First-principles data

Formula, Symmetry, Case, Method, Remark, Result, experimental value
cubic Fe(001) surface, Fm-3m, 6.8 Å thick film, DFT (PBEsol), -, E_vac − EF 4.92 eV, "Fe (bcc, Im-3m): work function = 4.68 eV (single crystal, (001) face)"
Zn3Se2Te, Imm2, "Sb substituting for Se, 1 in 10", DFT (PBEsol), -, substitution energy E_sub 2.24 eV, -
rhombohedral Au2AgSn4, R-3m, -, DFT (PBEsol), -, "near-Fermi-level density of states (DOS, window half-width ≈ 0.4 eV) 0.397 states/eV per atom", -
tetragonal Ta2Nb2Mn, I4/mmm, -, r2SCAN+rVV10, -, computed band gap 0.00 eV, -
tetragonal RbNaMg2Bi2, P4mm, -, GAM, -, bulk modulus 14 GPa, -
hexagonal CrB2, P6_3/mmc, "neutral boron self-interstitial (B_i), 48-atom supercell", DFT (PBEsol), -, "near-Fermi-level density of states (DOS, window half-width ≈ 0.4 eV) 0.338 states/eV per atom", -
Tl3SCl, C2/m, "In substituting for Tl (next to 3 S), 1 in 18", r2SCAN+rVV10, -, substitution energy E_sub -0.06 eV, -
hexagonal Ni2Sn3(0001) surface, P6_3/mmc, 6.2 Å thick film, PBEsol+DMFT, -, largest screened d-shell local moment in the paramagnetic phase 0.045 μB; largest instantaneous d-electron local moment 0.955 μB; mass enhancement m*/m 1.148, -
monoclinic InNbO4, P2/c, "molybdenum substituting for niobium (Mo_Nb), substitution level 1/4", r2SCAN+D3(BJ)-ATM, -, total magnetization of the cell 1 μB, -
tetragonal MnTe, I-4m2, -, TASK, -, computed maximum bandgap in the neighbourhood of the Fermi energy 2.647 eV; computed HOMO-LUMO gap 2.647 eV, "MnTe (P63/mmc): band gap = 1.3 eV (roughly, an indirect gap, at liquid-helium temperature, on a bulk sample)"
trigonal CaGeSeO6(11-20) surface, P312, 9.8 Å thick film, DFT (PBEsol), -, conduction band minimum below the vacuum level 5.18 eV, -
orthorhombic RuGa2(001) surface, Fddd, 6.5 Å thick film, r2SCAN+D3(BJ)-ATM, -, E_vac − EF 4.38 eV, -
monoclinic Hf10MoGe5, Pm, middle dopant–dopant configuration, hybrid DFT (HSE06), -, "near-Fermi-level density of states (DOS, window half-width ≈ 0.4 eV) 0.487 states/eV per atom", -
tetragonal Y2PtIn, P4/mmm, -, DFT (PBEsol), -, lowest q = 0 optical phonon frequency ν_opt (minus sign if imaginary) 72.10 cm-1, -
Hf2SnSSe5, P3m1, "neutral Se vacancy (site 2 of 5), 36-atom cell", r2SCAN+D3(BJ), "doubtful: the moment doesn't fit the electron count, so bands are partly filled on this k-mesh", total magnetization of the cell 1.295 μB; largest single-site spin moment (m_max) 0.159 μB, -
LiRuO3, Pnma, "(001) surface, 10.0 Å film", BEEF-vdW, doubtful: it includes the strain energy of another functional's geometry, surface energy γ 0.91 J m-2, -
monoclinic Ca2Rh2Sb, C2/c, -, r2SCAN+SOC, doubtful: it includes the strain energy of another functional's geometry, ΔEf -0.76 eV atom⁻¹, -
monoclinic NaSbS2(001) surface, C2/c, 8.5 Å thick film, DFT (LDA), -, computed smallest valence-to-conduction band gap at the same k-point 0.714 eV, "NaSbS2 (alloy, Fm-3m): smallest direct gap = 2.0 eV (film, optical absorption)"
hexagonal Sr3NBi(11-20) surface, P6_3/mmc, 14.5 Å thick film, N12, -, E_vac − EF 2.07 eV, -
orthorhombic Cd3Hg2SeTe4(100) surface, Imm2, 9.1 Å thick film, PBEsol+D3(BJ), -, IP 5.16 eV, -
tetragonal Pd14ZnAl, P4/mmm, "platinum substituting for palladium (Pt_Pd) (site 1 of 5), substitution level 1/28", SevenNet-l3i5 (machine-learned potential), -, substitution energy E_sub -0.05 eV, -
orthorhombic Sr5Ag3, Fmmm, "lanthanum substituting for strontium (La_Sr) (4-fold site), substitution level 1/20", DFT (r2SCAN), -, substitution energy E_sub 0.29 eV, -
orthorhombic Pt2Cu(001) surface, Cmcm, 7.7 Å thick film, DFT (r2SCAN), -, surface energy γ 2.07 J m-2, -
monoclinic ZrMo2O8, C2/c, -, SCAN, doubtful: it includes the strain energy of another functional's geometry, ΔEf -2.60 eV atom⁻¹, -
monoclinic Ba2SrIn2As4(010) surface, C2/m, 8.7 Å thick film, hybrid DFT (HSE06), -, computed band gap 0.19 eV, -
monoclinic Pb3S2Br2, C2/m, -, MACE-MPA-0 (machine-learned potential), -, ΔEf -0.78 eV atom⁻¹, -
orthorhombic YAlN2, Pna2_1, "lead substituting for yttrium (Pb_Y), substitution level 1/8", DFT (PBEsol), -, total magnetization of the cell 0.926 μB; largest single-site spin moment (m_max) 0.188 μB, -
tetragonal AgCu5(110) surface, P4/mmm, 3.7 Å thick film, BEEF-vdW, -, "near-Fermi-level density of states (DOS, window half-width ≈ 0.2 eV) 0.295 states/eV per atom", -
tetragonal FeCoHfSi2, I-4m2, "neutral silicon-on-cobalt antisite (Si_Co), 25-atom supercell", N12, -, "near-Fermi-level density of states (DOS, window half-width ≈ 0.4 eV) 0.567 states/eV per atom", -
Ag2CdSnS4, Pmn21, "Li substituting for Ag, 1 in 8", hybrid DFT (HSE06), -, substitution energy E_sub -2.05 eV, -
La6Bi3SbTe2, C2/m, "neutral Bi vacancy (site 2 of 2), 36-atom cell, from the pure elements", DFT (r2SCAN), -, E_f 3.70 eV, -
Ti6Pt7Al16, Fm-3m, "Co substituting for Pt (site 1 of 2), 1 in 7", PBEsol+DMFT, -, largest screened d-shell local moment in the paramagnetic phase 0.123 μB; largest instantaneous d-electron local moment 1.653 μB, -